{"formula": "Sc₄Se₂TeS₃", "case": "free-standing 2D crystal", "xc": "PBEsol", "remark": "doubtful", "ionization energy [eV]": 5.58}
{"formula": "K₂NaAu₃Sb₂", "sg": "R3̄m, no. 166", "xc": "PBE", "highest zone-centre vibration of the computed cell [cm⁻¹]": 193.2}
{"formula": "ZnZr₂NiIn", "sg": "Cmmm, no. 65", "xc": "SCAN", "density of states within about 0.4 eV of the Fermi level [states/eV per atom]": 0.584}
{"formula": "GeSc2Se2Te2", "sg": "Imm2", "xc": "PBEsol", "lattice constant a [Å]": 5.602, "lattice constant b [Å]": 5.690, "lattice constant c [Å]": 11.14, "density [g/cm³]": 5.385, "mean distance to the nearest neighbour [Å]": 2.693, "shortest distance between two atoms [Å]": 2.604}
{"formula": "BaPbSn₂S₄", "sg": "C2/m, no. 12", "case": "(010) facet, film 8.4 angstroms in thickness", "xc": "PBEsol", "mean distance to the nearest neighbour [Å]": 2.680, "distance between the film's outermost nuclei [Å]": 7.048, "shortest distance between two atoms [Å]": 2.586}
{"formula": "3R-MoS₂", "sg": "R3m, no. 160", "case": "free-standing 2D crystal, number of layers: 1", "xc": "PBE+D3(BJ)", "cleavage energy [J/m²]": 0.53}
{"formula": "PtTe₂", "case": "free-standing 2D crystal", "xc": "HSE06", "calculated widest gap near the Fermi level [eV]": 1.237, "calculated gap between filled and empty levels [eV]": 1.237}
{"formula": "Ti₂BC", "case": "(100)-cut slab, ≈9-Å-thick layer, indices in the ordered crystal's lattice basis", "xc": "PBE", "density of states within about 0.2 eV of the Fermi level [states/eV per atom]": 0.368}
{"formula": "In₂Ga₃As₃Sb₂", "sg": "R3m, no. 160", "xc": "SevenNet-l3i5 (machine-learned potential)", "formation energy [eV per atom]": -0.17}
{"formula": "In₂S₃", "case": "free-standing 2D crystal", "xc": "PBE", "lattice constant a [Å]": 3.844, "mean distance to the nearest neighbour [Å]": 2.602, "height between the outermost atoms [Å]": 6.066, "mean distance from S to its 3 nearest neighbours [Å]": 2.645}
{"formula": "Ga₅AlSb₆", "sg": "C222, no. 21", "xc": "PBE", "formation energy [eV per atom]": -0.16}
{"formula": "L10 NiFe", "sg": "P4/mmm, no. 123", "case": "(110) facet, film 8.7 angstroms in thickness", "xc": "PBEsol", "density of states within about 0.2 eV of the Fermi level [states/eV per atom]": 0.917, "largest spin moment on one atom [μB]": 2.915}
{"formula": "Cd3ZnTe4", "sg": "P-43m", "xc": "RPBE", "remark": "doubtful: it includes the strain energy of another functional's geometry", "formation energy [eV per atom]": -0.50}
{"formula": "Hf₂SSe₃", "sg": "Pm, no. 6", "case": "free-standing 2D crystal, 3 monolayers", "xc": "r2SCAN+D3(BJ)", "calculated smallest direct gap [eV]": 0.958, "expt.": "bulk Hf2SSe3 (alloy, P-3m1): band gap 1.35 eV (300 K, optical absorption edge)"}
{"formula": "Ba₂HfZrO₆", "sg": "P4/mmm, no. 123", "case": "neutral fluorine interstitial, supercell size: 30 atoms, reference: pure elements", "xc": "PBEsol", "formation energy [eV]": -0.19}
{"formula": "CuPt-ordered GaAlAs₂", "sg": "R3m, no. 160", "xc": "PBE+D3(BJ)", "remark": "doubtful: it includes the strain energy of another functional's geometry", "formation energy [eV per atom]": -0.36}
{"formula": "ThRhAl", "sg": "P6̄2m, no. 189", "xc": "r2SCAN+SOC", "density of states within about 0.2 eV of the Fermi level [states/eV per atom]": 0.579}
{"formula": "Ge₃Si₇", "sg": "R3m, no. 160", "case": "neutral silicon vacancy (site 4 of 7), 40-site supercell", "xc": "PBE", "calculated gap between filled and empty levels [eV]": 0.000}
{"formula": "Hf₂TiSnS₈", "sg": "Pm, no. 6", "case": "free-standing 2D crystal, number of layers: 1", "xc": "HSE03", "calculated smallest direct gap [eV]": 1.564}
{"formula": "Mg₃Zn₂HgO₆", "sg": "C2, no. 5", "case": "(100) facet, film 9.8 angstroms in thickness", "xc": "PBE0+D4", "ionization energy [eV]": 7.31}
{"formula": "YScAlInN₄", "sg": "Pmm2, no. 25", "xc": "PET-OMat-S+D3(BJ) (machine-learned potential)", "formation energy [eV per atom]": -1.14}
{"formula": "CdPSe3", "sg": "R-3", "case": "sheet, 1 layer", "xc": "LAK", "calculated band gap [eV]": 2.16, "expt.": "bulk CdPSe3 (rhombohedral, R-3): band gap 2.28 eV"}
{"formula": "Mg₄SnGeO₄Se₄", "sg": "Cm, no. 8", "xc": "PBEsol", "density [g/cm³]": 3.841, "mean distance to the nearest neighbour [Å]": 2.062, "lattice constant a [Å]": 10.87, "lattice constant b [Å]": 9.140, "lattice constant c [Å]": 5.819, "β of the conventional cell [°]": 91.60}
{"formula": "W₂Mo₃N₅", "sg": "P6̄m2, no. 187", "case": "neutral molybdenum vacancy (site 1 of 2), 40-site supercell", "xc": "PBEsol", "mean outward shift of the defect site's first shell of neighbours [Å]": 0.029, "largest shift of a host atom [Å]": 0.128}
{"formula": "TaMo₂CuAl₇", "sg": "Cm, no. 8", "case": "neutral aluminum vacancy (next to 7 Al, 3 Mo and 2 Ta), 33-site supercell", "xc": "PBEsol", "density of states within about 0.4 eV of the Fermi level [states/eV per atom]": 0.374}
{"formula": "Tl₂SrPbI₆", "sg": "C2/m, no. 12", "xc": "AM05", "volume [Å³ per atom]": 41.2}
{"formula": "AuCrS2", "sg": "R-3m", "case": "neutral Cr vacancy, 32-atom cell, from the pure elements", "xc": "PBEsol", "formation energy [eV]": 3.21}
{"formula": "In₂PSb", "sg": "R3m, no. 160", "case": "(112̄0) facet, film 8.8 angstroms in thickness", "xc": "PBEsol", "ionization energy [eV]": 4.87}
{"formula": "rock salt CdO", "case": "(001) facet, film 4.7 angstroms in thickness", "xc": "PBEsol", "work function [eV]": 4.97}
{"formula": "W₃Mo₅N₈", "sg": "Pm, no. 6", "xc": "r2SCAN+rVV10", "density of states within about 0.4 eV of the Fermi level [states/eV per atom]": 0.370}
{"formula": "BaS₂", "sg": "C2/c, no. 15", "case": "(010) facet, film 7.2 angstroms in thickness", "xc": "PBE", "surface energy [J/m²]": 0.60}
{"formula": "Sc₃In₂GaN₆", "sg": "C2/m, no. 12", "case": "(010) facet, film 14.4 angstroms in thickness", "xc": "PBEsol", "mean distance to the nearest neighbour [Å]": 2.151, "distance between the film's outermost nuclei [Å]": 12.76, "shortest distance between two atoms [Å]": 2.014}